Calculations on rock-salt HfN (Fm-3m) (+1.5% biaxial strain in the (001) plane) with rSCAN yield a theoretical band gap of 0.00 eV. Experiment gives unstrained HfN (Fm-3m) a band gap of 0 eV (a metal, no gap).